First-principles data

crystal & system & observed & functional & volume [Å³ per atom] \\
\hline
B-phase vanadium dioxide & at p = 3 GPa & VO2 (C2/m) at ambient pressure: volume = 11.42 Å³/atom (diffraction) & DFT-PBE & 11 \\